Ga7InSe6S2 [P3m1], at 1.5 gigapascals by r²SCAN+D3(BJ) (remark: without LO-TO splitting) -> top zone-centre optical mode 336 cm⁻¹
Cu2Ni3Y [P6/mmm], (0001) biaxial strain, ε = +1.5% by PBEsol (remark: without LO-TO splitting) -> top zone-centre optical mode 320 cm⁻¹
ferroelectric NbLiO3, (0001) biaxial strain, ε = +2% by PBEsol (remark: without LO-TO splitting) -> top zone-centre optical mode 869 cm⁻¹; vs lab value: unstrained NbLiO3 (R-3): highest zone-centre phonon 738 cm⁻¹ (powder, Raman scattering)
KC [P-62m] by r2SCAN (remark: without LO-TO splitting) -> top zone-centre optical mode 1893 cm⁻¹; vs lab value: KC (I41/acd): highest zone-centre phonon 1821 cm⁻¹ (powder, Raman)
Ni3La2Ge [P-6m2] by LDA (remark: without LO-TO splitting) -> top zone-centre optical mode 254 cm⁻¹
Ti2SSe3 [Pm] by rVV10 (remark: without LO-TO splitting) -> top zone-centre optical mode 326 cm⁻¹
RbKLiAs [P21/m] by r2SCAN (remark: without LO-TO splitting) -> top zone-centre optical mode 487 cm⁻¹
TaIr [I41/amd] by HISS (remark: without LO-TO splitting) -> top zone-centre optical mode 229 cm⁻¹
IrCdNaH6 [F-43m] by PET-OMat-S (machine-learned potential) (remark: without LO-TO splitting) -> top zone-centre optical mode 2076 cm⁻¹
AlMnF5 [Immm], (100) biaxial strain, ε = +2.4% by r2SCAN (remark: without LO-TO splitting) -> top zone-centre optical mode 724 cm⁻¹
Sn7Si5C2 [R3m] by PBEsol (remark: without LO-TO splitting) -> top zone-centre optical mode 557 cm⁻¹
Mn3Sr2As2O2 [I-4m2] by PBEsol (remark: without LO-TO splitting) -> top zone-centre optical mode 474 cm⁻¹
Y3MgN [Pm-3m], (001) biaxial strain, ε = +3% by PET-OMAD-S (machine-learned potential) (remark: without LO-TO splitting) -> top zone-centre optical mode 388 cm⁻¹
ZnNiRhCa2 [Imm2], at 9 gigapascals by r2SCAN (remark: without LO-TO splitting) -> top zone-centre optical mode 258 cm⁻¹
W3Ta2N5 [P-6m2] by PBEsol (remark: without LO-TO splitting) -> top zone-centre optical mode 564 cm⁻¹
CsCl-type MgAu, +2.25% biaxial (001) strain at constant perpendicular cell length by HSE06 (remark: without LO-TO splitting) -> top zone-centre optical mode 177 cm⁻¹
FrTl2TaO4 [I-42m] by PET-MAD-S 1.6 (machine-learned potential) (remark: without LO-TO splitting) -> top zone-centre optical mode 829 cm⁻¹
CuLaMgP2 [P3m1] by PET-OMAD-S (machine-learned potential) (remark: without LO-TO splitting) -> top zone-centre optical mode 371 cm⁻¹
Sn2ZrSe6 [R-3] by LDA (remark: without LO-TO splitting) -> top zone-centre optical mode 240 cm⁻¹
MoTi2Mg [P4/mmm] by r2SCAN (remark: without LO-TO splitting) -> top zone-centre optical mode 294 cm⁻¹
GaPSSe3 [P1], +1.5% biaxial (001) strain at constant perpendicular cell length by r2SCAN (remark: without LO-TO splitting) -> top zone-centre optical mode 503 cm⁻¹
MgLa3Y2 [P4/mmm], +1.5% uniaxial strain along [110] by PBEsol (remark: without LO-TO splitting) -> top zone-centre optical mode 197 cm⁻¹
Zn2AgI5 [P1], at 3 gigapascals by PBEsol (remark: without LO-TO splitting) -> top zone-centre optical mode 208 cm⁻¹
GeSi6C [R3m] by r2SCAN (remark: without LO-TO splitting) -> top zone-centre optical mode 743 cm⁻¹